Computed values

| formula | space group | method | volume [Å³ per atom] | experiment |
|---|---|---|---|---|
| orthorhombic La2Pd4Al3 | Cmce, no. 64 | DFT-PBEsol | 18.7 | - |
| AlB2-type VB2 | P6/mmm, no. 191 | DFT-r2SCAN | 7.8 | volume = 7.93 Å³/atom (295 K, diffraction) |
| orthorhombic CuMgInTe3 | C2221, no. 20 | r2SCAN+rVV10 | 31.0 | - |
| Sc6GeTe5 | C2/m | r2SCAN+rVV10 | 24.6 | - |